Calculated properties

α-MnAs
functional: r2SCAN, from the Fermi surface
mean plasma frequency: 5.15 eV
measured: plasma energy 3.03 eV (polycrystal, optical measurement)